Calculated properties

## tetragonal BaLaTi2N5 (space group P4/mmm, tetragonal), +1.5% uniaxial strain along [001]
LAK results
average volume per atom: 15 Å³/atom

## cubic Kr (space group Im-3m, cubic)
r2SCAN+D3(BJ) results
average volume per atom: 47 Å³/atom

## TiW2CrN4 (space group P3m1), P3m1 order with 9% unlike pairs
PET-OMat-S (machine-learned potential) results
average volume per atom: 10 Å³/atom

## monoclinic Pt2FeNi2Si2 (space group C2/m, monoclinic), spins parallel
r2SCAN results
remark: doubtful
average volume per atom: 13 Å³/atom

## rhombohedral Mg4RhNi2Ag (space group R-3m, rhombohedral)
r2SCAN results
average volume per atom: 15 Å³/atom

## tetragonal KYNb2O6 (space group I-42m, tetragonal)
LDA results
average volume per atom: 12 Å³/atom

## cubic Cs2NpBr6 (space group Fm-3m, cubic)
PBEsol results
remark: not the ground state
average volume per atom: 37 Å³/atom

## orthorhombic LaNi2Ge (space group Cmcm, orthorhombic), +0.8% biaxial strain in the (001) plane
r2SCAN results
average volume per atom: 18 Å³/atom

## KNiAu3C6N6 (space group P312)
PBEsol results
average volume per atom: 17 Å³/atom

## monoclinic Ag2SbGaSe4 (space group C2, monoclinic)
PBEsol results
average volume per atom: 27 Å³/atom

## cubic K2ZrTaO6 (space group Fm-3m, cubic)
MACE-MPA-0 (machine-learned potential) results
average volume per atom: 14 Å³/atom

## TlCu2InCl6 (space group R-3), -1.5% uniaxial strain along [11-20]
PET-OMat-S (machine-learned potential) results
average volume per atom: 29 Å³/atom

## Pt3Pd4 (space group R3)
r2SCAN results
average volume per atom: 15 Å³/atom

## TaVSi2As2 (space group P4mm), +2.4% biaxial strain in the (110) plane
PBEsol results
average volume per atom: 16 Å³/atom

## chalcopyrite AgAlS2 (space group I-42d), -1% biaxial strain in the (100) plane
PBEsol+D3 results
average volume per atom: 20 Å³/atom
observed: unstrained AgAlS2 (I-42d): volume 20.80 Å³/atom (diffraction)

## triclinic SnCd2ZnSe4 (space group P1, triclinic)
PET-OMAD-S+D3(BJ) (machine-learned potential) results
average volume per atom: 25 Å³/atom

## TaMo2W3Al2 (space group C2), -0.5% biaxial strain in the (001) plane
r2SCAN results
average volume per atom: 15 Å³/atom

## monoclinic Zr4Ta4SiGe3 (space group Pm, monoclinic)
HISS results
average volume per atom: 18 Å³/atom

## monoclinic GdI3O9 (space group P21/c, monoclinic)
r2SCAN results
average volume per atom: 15 Å³/atom
observed: volume 15.49 Å³/atom (diffraction)

## tetragonal DyCuOSe (space group P4/nmm, tetragonal)
MACE-MPA-0 (machine-learned potential) results
average volume per atom: 17 Å³/atom

## cubic H8N2ClF (space group F-43m, cubic)
PBEsol results
average volume per atom: 8 Å³/atom

## NdPt2SiGe (space group I4mm)
PET-OMat-S (machine-learned potential) results
average volume per atom: 19 Å³/atom

## orthorhombic Ti3Sn (space group Pmmn, orthorhombic)
PBEsol results
average volume per atom: 17 Å³/atom

## trigonal LaCeCu2Si2 (space group P-3m1, trigonal)
r2SCAN results
average volume per atom: 21 Å³/atom